1. rhombohedral MgTe (magnesium telluride) (space group R$\bar{3}$m), [11$\bar{2}$0] axis strained uniaxially by -1%: rev-vdW-DF2 volume 32.9 Å³ per atom [measured: unstrained MgTe (P63mc): volume = 33.00 Å³/atom (diffraction)]
2. monoclinic magnesium zinc cadmium oxide Mg$_{4}$ZnCdO$_{6}$ (space group C2/m): LDA energy of mixing from Mg2CdO3 and Mg2ZnO3 in the P-3m1 structure 20.30 meV/atom
3. Cd2HgZnS4 (space group P-4m2): GAM (remark: without LO-TO splitting) top optical phonon 276 cm⁻¹
4. ScRu2Ga (space group Fm-3m): GGA-PBEsol density of states within about 0.2 eV of the Fermi level 1.149 states/eV per atom, mean Fermi velocity 3.347 10⁵ m/s, Drude plasma energy (mean over directions) 5.428 eV, resistivity times mean free path, ρλ (mean over directions) 6.519 10⁻¹⁶ Ω m²
5. Y2Pt2Ni (space group Immm): PET-OMat-S (machine-learned potential) bulk modulus 121 GPa
6. trigonal Eu$_{2}$O$_{2}$S (space group P$\bar{3}$m1): HSE largest spin moment on one atom 5.970 μB
7. rhombohedral magnesium zirconium carbide MgZr$_{2}$C (space group R$\bar{3}$m), at the lattice parameters of MgTi$_{2}$C: HSE computed band gap 0.00 eV
8. Ba3MoS6 (space group C2/m): LDA computed band gap 0.00 eV
9. trigonal MoV$_{2}$S$_{5}$Te (space group P3m1): LDA (remark: doubtful: it includes the strain energy of another functional's geometry) energy of formation -0.91 eV per atom
10. chalcopyrite silver indium ditelluride, [110] axis strained uniaxially by +0.75%: DD-RSH-CAM computed smallest direct gap 1.077 eV [measured: unstrained AgInTe2 (I-42d): smallest direct gap = 1.12 eV (300 K, absorption)]
11. cubic Rb$_{2}$SiH$_{6}$ (space group Fm$\bar{3}$m), at the lattice parameters of Cs$_{2}$SiH$_{6}$: r²SCAN mean distance to the nearest neighbour 1.936 Å, mean distance from the Rb site to its 12 nearest neighbours 3.058 Å
12. trigonal HfLaSbO$_{6}$ (space group P312): SevenNet-0+D3(BJ) (machine-learned potential) (remark: without LO-TO splitting) top optical phonon 642 cm⁻¹
13. orthorhombic SnAg$_{2}$SeTe$_{2}$ (space group Cmc2$_{1}$): r2SCAN+D3(BJ) (remark: doubtful: it includes the strain energy of another functional's geometry) energy of formation -0.16 eV per atom
14. trigonal hafnium zirconium carbide HfZr$_{2}$C$_{3}$ (space group P3m1): HSE computed smallest direct gap 0.888 eV
15. tetragonal beryllium cadmium zinc sulfide BeCdZn$_{2}$S$_{4}$ (space group I$\bar{4}$2m): GGA-PBEsol elastic Debye temperature 359.4 K
16. magnesite (magnesium carbonate) (space group R$\bar{3}$c), [1$\bar{1}$00] axis strained uniaxially by -4.5%: GGA-PBEsol lowest optical phonon at the zone centre (negative if imaginary) 199.1 cm⁻¹, mean lattice thermal conductivity at 300 K 15.52 W/(m K), mean lattice thermal conductivity at 300 K with a single isotope of each element 15.79 W/(m K) [measured: unstrained MgCO3 (magnesite, R-3c): thermal conductivity = 5.83 W/(m K)]
17. rhombohedral ordered Sc$_{0.5}$Al$_{0.5}$N (space group R$\bar{3}$m), P = 16 GPa: GGA-PBEsol volume 9.2 Å³ per atom
18. tetragonal ordered Ga$_{0.2}$Al$_{0.8}$P (space group I$\bar{4}$), biaxial ε$_{∥}$ = -0.8%, (001) plane: r²SCAN volume 20.3 Å³ per atom
19. rhombohedral copper nickel tin antimonide Cu$_{4}$Ni$_{2}$Sn$_{3}$Sb$_{3}$ (space group R32): r²SCAN density of states within about 0.4 eV of the Fermi level 0.384 states/eV per atom, highest zone-centre vibration of the computed cell 241.4 cm⁻¹, energy of mixing from Ni2SnSb and Cu2SnSb in the P-6m2 structure 1.934 meV/atom
20. tetragonal RbCs$_{3}$TeHI (space group I4mm): HSE energy of formation -1.01 eV per atom
21. orthorhombic Ag-Cu-Al compound AgCuAl (space group Fmmm): HSE energy of formation 0.00 eV per atom
22. orthorhombic barium strontium copper oxide BaSrCu$_{3}$O$_{5}$ (space group Amm2): vdW-DF3-opt2 volume 14.1 Å³ per atom
23. RbK2LaBr6 (space group R3): MACE-MPA-0+D3(BJ) (machine-learned potential) shear modulus (Hill average) 3.40 GPa, Young's modulus (Hill average) 9.35 GPa, elastic constant C11 19.00 GPa, elastic constant C12 12.44 GPa, elastic constant C13 9.18 GPa, elastic constant C33 14.67 GPa
24. tetragonal Ag-Cu compound Ag$_{2}$Cu (space group I4/mmm): GGA-PBEsol volume 14.9 Å³ per atom